DFT results

With PET-OMAD-S (machine-learned potential), we obtain for rhombohedral Cd1 Hg2 Se5 Zn2 [R3m, #160] (remark: without LO-TO splitting) a highest-frequency Γ mode without LO–TO splitting of 221 cm^-1. With r2SCAN meta-GGA, we obtain for cubic Sn1 Ti3 [Pm-3m, #221] (remark: without LO-TO splitting) a highest-frequency Γ mode without LO–TO splitting of 249 cm^-1. With DFT (PBEsol), we obtain for rhombohedral Bi1 I6 In1 Rb2 [R-3, #148] (remark: without LO-TO splitting) a highest-frequency Γ mode without LO–TO splitting of 109 cm^-1. Calculations on Ni2C [Pnnm] with DFT (PBEsol) (remark: without LO-TO splitting) yield a highest-frequency Γ mode without LO–TO splitting of 687 cm^-1. With r2SCAN meta-GGA, we obtain for trigonal Cd4 Mg2 S3 Se3 [P3m1, #156] (-1% biaxial strain in the (0001) plane) (remark: without LO-TO splitting) a highest-frequency Γ mode without LO–TO splitting of 371 cm^-1. Calculations on cubic BaMoO3 with DFT (PBEsol) (remark: without LO-TO splitting) yield a highest-frequency Γ mode without LO–TO splitting of 556 cm^-1. Calculations on cubic Cu1 Pt1 Ta1 Zn1 [F-43m, #216] with r2SCAN meta-GGA (remark: without LO-TO splitting) yield a highest-frequency Γ mode without LO–TO splitting of 174 cm^-1. Calculations on tetragonal Ca1 Cd2 Te4 Zn1 [I-4, #82] with PET-MAD-S 1.6 (machine-learned potential) (remark: without LO-TO splitting) yield a highest-frequency Γ mode without LO–TO splitting of 215 cm^-1. Calculations on Ag2CuAl3 [Cmmm] with r2SCAN meta-GGA (remark: without LO-TO splitting) yield a highest-frequency Γ mode without LO–TO splitting of 305 cm^-1. Calculations on trigonal C3 Hf2 Nb1 [P-3m1, #164] (+0.8% uniaxial strain along [0001]) with HSE06 hybrid DFT (remark: without LO-TO splitting) yield a highest-frequency Γ mode without LO–TO splitting of 665 cm^-1. Calculations on MgY3S [Pm-3m] with MACE-MPA-0 (machine-learned potential) (remark: without LO-TO splitting) yield a highest-frequency Γ mode without LO–TO splitting of 367 cm^-1. Calculations on rhombohedral Al1 As3 In4 Sb2 [R3m, #160] (+1.5% biaxial strain in the (0001) plane, other dimensions held) with r2SCAN meta-GGA (remark: without LO-TO splitting) yield a highest-frequency Γ mode without LO–TO splitting of 311 cm^-1. Calculations on CdZn2Se3 [P3m1] (at 1.5 GPa) with PBEsol+D3(BJ) (remark: without LO-TO splitting) yield a highest-frequency Γ mode without LO–TO splitting of 250 cm^-1. With r2SCAN meta-GGA, we obtain for monoclinic Cs1 S2 V1 [C2/c, #15] (on the lattice of CsVSe2) (remark: without LO-TO splitting) a highest-frequency Γ mode without LO–TO splitting of 422 cm^-1. Calculations on trigonal Ba1 La1 Si2 Zn2 [P-3m1, #164] (+1% biaxial strain in the (0001) plane) with DFT (PBEsol) (remark: without LO-TO splitting) yield a highest-frequency Γ mode without LO–TO splitting of 295 cm^-1. Calculations on B19 TiPt [Pmma] (+2% biaxial strain in the (001) plane, other dimensions held) with MACE-MPA-0 (machine-learned potential) (remark: without LO-TO splitting) yield a highest-frequency Γ mode without LO–TO splitting of 192 cm^-1. With DFT (PBEsol), we obtain for hexagonal Al1 Cu1 [P6/mmm, #191] (+2.4% uniaxial strain along [1-100]) (remark: doubtful: the k-mesh, or the interpolation on it, may be too coarse; without LO-TO splitting) a highest-frequency Γ mode without LO–TO splitting of 358 cm^-1. With HSE06 hybrid DFT, we obtain for monoclinic Cd1 Hg1 Te4 Zn2 [Cm, #8] (+2% uniaxial strain along [100]) (remark: without LO-TO splitting) a highest-frequency Γ mode without LO–TO splitting of 168 cm^-1. With DFT (PBEsol), we obtain for Ba3SrGa4Si4 [P-6m2] (-1.5% uniaxial strain along [0001]) (remark: without LO-TO splitting) a highest-frequency Γ mode without LO–TO splitting of 353 cm^-1. Calculations on tetragonal Al1 Co2 Ir1 Pt2 [P4mm, #99] (on the lattice of Co2Pt2NiAl) with DFT (PBEsol) (remark: without LO-TO splitting) yield a highest-frequency Γ mode without LO–TO splitting of 383 cm^-1. With DFT (PBEsol), we obtain for rhombohedral Cd4 P2 Rb1 Sb1 [R-3m, #166] (remark: without LO-TO splitting) a highest-frequency Γ mode without LO–TO splitting of 267 cm^-1. With r2SCAN meta-GGA, we obtain for orthorhombic Al3 As1 Ga1 Sb3 [Pmm2, #25] (-1.5% biaxial strain in the (100) plane) (remark: without LO-TO splitting) a highest-frequency Γ mode without LO–TO splitting of 355 cm^-1. Calculations on monoclinic zirconium trisulfide [P21/m, #11] with DFT-LDA (remark: without LO-TO splitting) yield a highest-frequency Γ mode without LO–TO splitting of 507 cm^-1. In experiments on ZrS3 (P21/m), the highest zone-centre phonon is 530 cm⁻¹ (Raman). With Stillinger-Weber (force field), we obtain for rhombohedral Cd2 Hg2 Se1 Te3 [R3m, #160] (remark: without LO-TO splitting) a highest-frequency Γ mode without LO–TO splitting of 236 cm^-1. With DFT-LDA, we obtain for PCl2Br [P1] (remark: without LO-TO splitting) a highest-frequency Γ mode without LO–TO splitting of 453 cm^-1. Calculations on Pd3In [Pmmn] with r2SCAN meta-GGA (remark: without LO-TO splitting) yield a highest-frequency Γ mode without LO–TO splitting of 202 cm^-1. With CHGNet 0.3.0 (machine-learned potential), we obtain for rhombohedral As4 Cd3 Hg1 Sb4 [R3m, #160] (+3% biaxial strain in the (0001) plane) (remark: doubtful: it relaxed to a cell whose proportions differ from the given one's by over 8%; without LO-TO splitting) a highest-frequency Γ mode without LO–TO splitting of 139 cm^-1. With DFT (PBEsol), we obtain for SrCdSSe [R3m] (remark: without LO-TO splitting) a highest-frequency Γ mode without LO–TO splitting of 217 cm^-1. Calculations on monoclinic Cl2 Rb1 [C2/m, #12] (on the lattice of CsCl2) with HSE06 hybrid DFT (remark: without LO-TO splitting) yield a highest-frequency Γ mode without LO–TO splitting of 456 cm^-1. Calculations on monoclinic Li1 Rb1 S2 Zn1 [C2/c, #15] with r2SCAN meta-GGA (remark: without LO-TO splitting) yield a highest-frequency Γ mode without LO–TO splitting of 365 cm^-1. With DFT (PBEsol), we obtain for orthorhombic Ge1 O4 Ti1 [Cmmm, #65] (-0.75% uniaxial strain along [001]) (remark: without LO-TO splitting) a highest-frequency Γ mode without LO–TO splitting of 810 cm^-1. Calculations on Hf4Pt3NiGe4 [R3m] with r2SCAN meta-GGA (remark: without LO-TO splitting) yield a highest-frequency Γ mode without LO–TO splitting of 259 cm^-1.